Calculated properties

Calculations on ZnAuAlTe$_4$ (zinc gold aluminum telluride) (I$\bar{4}$, No. 82) with DFT-HSE06 yield a calculated band gap of 0.0 eV.
With HSE12, we obtain for YRh$_2$B$_2$C (I4/mmm, No. 139) a calculated band gap of 0.0 eV.
With DFT-r2SCAN, we obtain for Ruddlesden-Popper Ca$_3$Ti$_2$O$_7$ (under 10 GPa) a calculated band gap of 3.0 eV. In experiments on Ca3Ti2O7 (Cmc21) at ambient pressure, the band gap is 3.94 eV (single crystal, 300 K, optical absorption).
With r2SCAN+D3(BJ), we obtain for C$_6$H$_{14}$N$_2$Te$_{10}$ (P$\bar{1}$, No. 2) (uniaxial [100] strain of -0.8%) a calculated band gap of 0.9 eV.
Calculations on In$_2$O$_3$ (diindium trioxide) (Cmc2$_1$, No. 36) with evGW0@r2SCAN yield a calculated band gap of 2.9 eV. When In2O3 (Ia-3) is measured, the band gap is 2.72 eV (single crystal, indirect, optical absorption).
Calculations on PbV$_2$O$_6$ (lead(II) metavanadate) (P$\bar{3}$1m, No. 162) with DFT-HSE06 yield a calculated band gap of 1.3 eV. Experimentally, PbV2O6 (Pnma) has a band gap of 2.6 eV.
Calculations on Ti$_5$Sn intermetallic (Cmmm, No. 65) with SOGGA11 yield a calculated band gap of 0.0 eV.
Calculations on Mg$_4$HgPbSe$_4$Te$_2$ (Cm, No. 8) (+3% (010) biaxial strain, out-of-plane dimension fixed) with rSCAN yield a calculated band gap of 1.2 eV.
Calculations on LaInSe$_2$ (lanthanum indium selenide) (Pm, No. 6) with DFT-HSE06 (remark: doubtful) yield a calculated band gap of 0.3 eV.
Calculations on Sn$_2$S$_3$Se (P$\bar{1}$, No. 2) (-1.2% (001) biaxial strain) with HSE06+D3(BJ) yield a calculated band gap of 1.5 eV.
With GLLB-SC, we obtain for orthorhombic tridymite (silicon(IV) oxide) (C222$_1$, No. 20) (shear strain of +1.8% between the [001] and [100] directions) a calculated band gap of 10.1 eV. Experimentally, unstrained SiO2 (amorphous, fused silica) has a band gap of 9.0 eV (298 K).
With optB88-vdW, we obtain for NiSi (C2/m) a calculated band gap of 0.0 eV. Measurements on NiSi (Pnma) find a band gap of 0 eV (metallic, no gap).